Computed values

BaNb2O6 [Amm2]
functional: r²SCAN
volume: 14.4 A^3/atom
experiment: BaNb2O6 (P21/c): volume 13.86 Å³/atom (diffraction)

PdAl4 [Ccce]
functional: r²SCAN
E_f: -0.19 eV/atom